Computed values

formula & space group & system & theory & remark & result & experiment \\
\hline
GeTl$_2$Se$_2$O$_8$ & R-3m & - & r²SCAN & - & CBM effective mass 0.61 m0 & - \\
BeSnSb$_2$ & I-42d & - & sX-LDA & - & calculated direct band gap 0.593 eV & - \\
SrAs2Sc2O7 & R32 & - & MACE-MPA-0 (machine-learned potential) & without LO-TO splitting & highest-frequency Γ mode without LO–TO splitting 797 cm^-1 & - \\
Co2Al3 & P-3m1 & - & EAM (force field) & - & bulk modulus B$_0$ 93 GPa & - \\
GaInNAs & Pmn2$_1$ & - & MS1 & - & DOS within ~0.2 eV of E$_F$ 0.019 states/eV per atom & - \\
AlHfNbO$_6$ & P-31c & - & DD-RSH-CAM & - & calculated VBM–CBM gap 4.93 eV & - \\
L12 NbCo3 & Pm-3m & - & r²SCAN & without LO-TO splitting & highest-frequency Γ mode without LO–TO splitting 273 cm^-1 & - \\
Ag3VTe4 & P-43m & +1% biaxial strain in the (110) plane & HISS & - & calculated direct band gap 1.560 eV; energy difference ΔE with respect to the unstrained lattice 0.613 meV per atom; ⟨σ$_∥$⟩ (tension positive) 0.279 GPa & - \\
HfSn$_3$S$_8$ & P2 & - & HSE06 & - & calculated VBM–CBM gap 0.64 eV & - \\
LiSr2AuO4 & P4/mmm & - & HSE03+SOC & - & single-crystal elastic constant C13 30.21 GPa; single-crystal elastic constant C33 167.1 GPa; single-crystal elastic constant C44 36.61 GPa; Poisson's ratio (Hill) 0.288; aggregate compressional wave velocity V$_P$ 4.891 km/s; S-wave velocity of the polycrystalline material 2.671 km/s & - \\
Sn4S7O & P1 & - & PBEsol & - & mean atomic volume 26.3 Å³/atom & - \\
Co$_2$NiAl & P4/mmm & uniaxially strained by -2% along [110] & r²SCAN & - & net magnetic moment μ 0.78 Bohr magnetons per atom & - \\
Au$_6$Cu & P4/mmm & - & LDA (VWN) & - & DOS within ~0.2 eV of E$_F$ 0.280 states/eV per atom & - \\
HfRuRhGa & F-43m & - & LDA & - & DOS within ~0.2 eV of E$_F$ 0.090 states/eV per atom; Hill shear modulus 107.0 GPa; Hill-averaged Young's modulus 278.4 GPa; single-crystal elastic constant C11 371.8 GPa; single-crystal elastic constant C12 164.1 GPa; single-crystal elastic constant C44 109.1 GPa & - \\
Ca$_3$N$_2$ & P-3m1 & under biaxial strain of +2.4% in the (10-10) plane, other dimensions fixed & r²SCAN & - & lowest ω$_{opt}$(Γ) (< 0 if imaginary) 105.6 cm^-1 & - \\
TiNbMoZn & P4mm & uniaxially strained by -1% along [001] & PBEsol & - & lowest ω$_{opt}$(Γ) (< 0 if imaginary) 147.5 cm^-1 & - \\
SnPbHf$_2$O$_6$ & R3m & - & HSE06+BSE & - & refractive index at λ = 589 nm from the Bethe–Salpeter equation 2.548 & - \\
CaScLi$_2$Ga$_2$ & P-3m1 & +4.5% (0001) biaxial strain & r²SCAN & - & ε$_⊥$ (normal to the (0001) plane) -2.014 % & - \\
Hf2ZrSSe5 & P3m1 & on the lattice of Hf2TiSSe5 & r²SCAN+D3(BJ) & - & average nearest-neighbor distance 2.629 Å; average nearest-neighbor distance at the 6-coordinate Zr site 2.663 Å & - \\
Li$_4$AgNI$_2$ & Immm & - & PBEsol & doubtful & hole conductivity effective mass (directional harmonic mean) 1.026 m0 & - \\
LaYAgZn & P4mm & - & PBEsol & - & single-crystal elastic constant C13 54.58 GPa; single-crystal elastic constant C33 77.97 GPa; single-crystal elastic constant C44 32.82 GPa; direction-averaged ω$_p$ 3.541 eV; unscreened plasma energy in the basal plane 3.592 eV; Drude plasma energy ħω_p along the c axis 3.437 eV & - \\
tetragonal MgH$_2$ & - & 1.5 GPa & TM & - & mean atomic volume 9.5 Å³/atom & MgH2 (P42/mnm) at ambient pressure: volume = 10.27 Å³/atom (diffraction) \\
KGaGeSe$_4$ & I-4 & - & AK13 & - & CBM effective mass 2.75 m0 & - \\
Ti$_3$Co$_2$Cu$_3$ & P-62m & - & r²SCAN & without LO-TO splitting & highest-frequency Γ mode without LO–TO splitting 306 cm^-1 & - \\
CuGePAs & R3m & - & N12 & - & DOS within ~0.2 eV of E$_F$ 0.340 states/eV per atom; mean Fermi speed 5.490 10⁵ m/s & - \\
InGa2AsSb2 & I-4m2 & - & PBEsol & without LO-TO splitting & highest-frequency Γ mode without LO–TO splitting 229 cm^-1 & - \\
Rb$_2$SnCd$_2$Te$_4$ & C2/m & - & HSE06 & - & calculated VBM–CBM gap 1.50 eV & - \\
MoTi$_2$CN$_2$ & I4/mmm, No. 139 & - & LDA & - & DOS within ~0.2 eV of E$_F$ 0.428 states/eV per atom & - \\
Ta3W6Ti2Nb & Immm & - & PET-OMat-S (machine-learned potential) & - & bulk modulus B$_0$ 216 GPa & - \\
CuHg2InSe4 & I-4 & -0.5% biaxial strain in the (001) plane & SevenNet-0 (machine-learned potential) & - & lowest ω$_{opt}$(Γ) (< 0 if imaginary) 24.67 cm^-1 & - \\
KMgTlF$_4$ & I4mm & - & SevenNet-l3i5 (machine-learned potential) & - & mean atomic volume 16.3 Å³/atom & - \\
MgZn$_2$Cd$_2$Te$_5$ & P1 & - & PBEsol & - & formation energy -0.47 eV per atom & - \\